Simulation summary

NaFeO2 (C2/m), +0.75% biaxial strain in the (001) plane / DFT (PBE) / largest local spin magnetic moment μ$_{spin}$: 3.808 μ_B / energy relative to the unstrained structure: 0.906 meV/atom / average in-plane normal stress (+ tensile, − compressive): 2.049 GPa; vs measured: unstrained NaFeO2 (β, Pna21): ordered moment = 4.2 μB (for Fe, 290 K)
Sn$_3$Ge$_5$ (Cm) / r2SCAN meta-GGA / electronic DOS in a window of about ±0.2 eV centered on the Fermi energy: 0.112 states/eV per atom
HfSnSSe$_3$, ultrathin sheet, biaxial in-plane strain ε = +1.5% / DFT (PBEsol) / energy relative to the unstrained structure: 4.226 meV/atom / mean in-plane 2D stress (positive = tensile): 1.115 N/m
scheelite-type PbWO$_4$ (I4$_1$/a) / DFT (PBEsol) / B$_0$: 75 GPa; vs measured: bulk modulus = 64 GPa (single crystal, high-pressure single-crystal X-ray diffraction)